Calculated properties

According to PBEsol, the (110) surface of LaSO (space group Cmce) (10.7 Å film) has an electron affinity of 1.82 eV.

According to PBE, a neutral vacancy on the Li sublattice (V_Li) (next to 4 Bi and 4 Li) in cubic Li₃Bi (space group Fm3̄m, #225) (32 atoms/cell) (remark: doubtful: the moment doesn't fit the electron count, so bands are partly filled on this k-mesh) has a calculated widest band gap in the vicinity of the Fermi level of 0.443 eV and a calculated ε(lowest unoccupied) − ε(highest occupied) of 0.000 eV. Experiment gives undoped Li3Bi (Fm-3m) a band gap of 0.7 eV (thermal gap).

At the rSCAN level, perovskite-type ScRh₃B shows an electronic density of states near the Fermi level (within about 0.4 eV) of 0.512 states/eV per atom.

According to PBE, a (112̄0)-oriented rhombohedral sodium bismuth sulfide NaBiS₂ surface (space group R3̄m, #166) (t_film = 8.1 Å) has a ⟨dNN⟩ of 2.635 Å, a film thickness t from the outermost nuclear positions of 6.088 Å and a shortest interatomic distance d_min of 2.575 Å.

At the PBEsol level, rhombohedral lanthanum scandium gallium oxide LaSc₂GaO₆ (space group R3, #146) shows a bulk modulus B0 of 164 GPa.

At the WC level, a (112̄0)-oriented rhombohedral ZnSiAsBi surface (space group R3m, #160) (t_film = 8.3 Å) (remark: doubtful: it includes the strain energy of another functional's geometry) shows an E_surf of 0.58 J m-2.

At the r2SCAN+D3(BJ) level, an atomically thin sheet of rhombohedral cadmium chloride CdCl₂ (space group R3̄m, #166) (1L) shows an ionization potential (IP) of 8.38 eV.

According to PBEsol, hexagonal cobalt germanide Co₃Ge₂ (space group P6̄m2, #187) has a total magnetic moment per atom of 0.38 μB per atom.

According to PBE, Bi substituting for Te in a sheet of ZrSeTe (under -2% of biaxial strain in its plane, 8.33% Bi) has an electronic density of states near the Fermi level (within about 0.4 eV) of 0.335 states/eV per atom.

According to PBE, orthorhombic ordered NiGe₀.₅Si₀.₅ (space group Pmn2₁, #31) has an electronic density of states near the Fermi level (within about 0.2 eV) of 0.261 states/eV per atom.

According to HSE06@PBE, tetragonal thallium aluminum indium selenide Tl₂AlInSe₄ (space group I4̄2m, #121) has a calculated direct gap Eg,dir of 1.154 eV.

At the PBE level, Mg-site Ag (Ag_Mg) in rhombohedral MgSnSSe (space group R3m, #160) (1 in every 7 substituted) shows a calculated widest band gap in the vicinity of the Fermi level of 0.528 eV and a calculated ε(lowest unoccupied) − ε(highest occupied) of 0.000 eV.

At the PBE+SOC level, Ta3Nb3CN5 (space group P4mm) shows an electronic density of states near the Fermi level (within about 0.4 eV) of 0.399 states/eV per atom.

According to PET-OMat-S (machine-learned potential), tetragonal ordered Si₂.₅Ge₀.₅N₄ (space group I4̄, #82) has a volume of 10.1 A^3/atom.

According to PBEsol, the (100) surface of BaAg2As2 (space group I4/mmm) (9.0 Å film) has a ⟨dNN⟩ of 2.723 Å, a film thickness t from the outermost nuclear positions of 6.855 Å and a shortest interatomic distance d_min of 2.487 Å.

According to PET-MAD-S 1.6 (machine-learned potential), a (101̄0)-oriented hexagonal zirconium nitride ZrN surface (space group P6₃/mmc, #194) (t_film = 11.1 Å) has an E_surf of 2.26 J m-2.

According to PBE, a (101) thin film of zirconium oxide ZrO₂ (thickness: approx. 15 Å) has an electron affinity of 3.22 eV.

According to MACE-MPA-0 (machine-learned potential), orthorhombic HfZrSnGeO₈ (space group Pmmm, #47) has a bulk modulus B0 of 190 GPa.

At the PBE level, a (100) film of Ta3B2 (about 9 Å thick, with Mo for the outermost Ta) shows a WF of 4.38 eV.

According to PET-OMat-S (machine-learned potential), trigonal WSiC₂ (space group P3m1, #156) has a minimum optical phonon frequency ω_min at the Γ point (imaginary modes negative) of 143.5 cm-1.

According to PBE, a (112̄0)-oriented rhombohedral cesium oxide Cs₂O surface (space group R3̄m, #166) (t_film = 6.4 Å) has an electron affinity of 1.62 eV. As measured, Cs2O (R-3m) has an electron affinity of 0.6 eV.

At the PBE0@PBE level, a sheet of gamma-GaSe (space group R3m) (1 layer) shows a calculated direct gap Eg,dir of 3.638 eV. Experiment gives GaSe (R3m) a band gap of 2.3 eV (film, doped, 3 layers, 77 K, Scanning tunnelling spectroscopy).

At the WC level, Pt-site Zn (Zn_Pt) in L12 NiPt₃ (space group Pm3̄m, #221) (x_Zn = 16.7%) (remark: doubtful) shows a net spin magnetisation per cell of 1.676 μ_B.

According to PBEsol, cubic SnPbFeTaO₆ (space group F4̄3m, #216) (remark: not the ground state; doubtful: the cell and its end members may not have kept one structure) has an energy relative to the composition-weighted average of Pb₂FeTaO₆ and Sn₂FeTaO₆ in their Fm3̄m forms of 0.131 meV atom⁻¹.

According to PBEsol, the (100) surface of FeCo2Ni2 (space group C2/m) (3.5 Å film) has a WF of 4.69 eV.

According to MACE-MPA-0 (machine-learned potential), tetragonal Ca₂ZnBN₃ (space group I4/mmm, #139) has a volume of 13.8 A^3/atom.

According to GFN1-xTB (tight binding), monoclinic ordered Sn₀.₀₆₂₅Ge₀.₀₆₂₅Si₀.₈₇₅ (space group Cm, #8) has a longitudinal wave velocity of the polycrystalline aggregate of 7.186 km/s, an isotropic aggregate VS of 3.980 km/s and a Debye temperature derived from elastic moduli of 466.8 K.

According to PBEsol, triclinic Sn₂SiGeO₈ (space group P1, #1) has a calculated Eg of 2.71 eV.

According to LDA, a neutral vacancy on the O sublattice (V_O) (site 1 of 3) in orthorhombic tantalum oxide Ta₂O₅ (space group Cmmm, #65) (28 atoms/cell) (remark: doubtful: the moment doesn't fit the electron count, so bands are partly filled on this k-mesh) has a net spin magnetisation per cell of 1.033 μ_B and a largest single-site spin moment (m_max) of 0.362 μ_B.

According to PBE+D4, a (100)-oriented tetragonal BiCuSeO surface (space group P4/nmm, #129) (t_film = 3.9 Å) (remark: doubtful: it includes the strain energy of another functional's geometry) has an E_surf of 0.74 J m-2.

At the PBEsol level, orthorhombic lithium strontium germanide LiSr₂Ge₃ (space group Pnnm, #58) shows a volume of 24.6 A^3/atom.

According to PBEsol, a (101̄0)-oriented trigonal titanium niobium nitride Ti₂NbN₃ surface (space group P3̄m1, #164) (t_film = 5.2 Å) has a WF of 4.14 eV.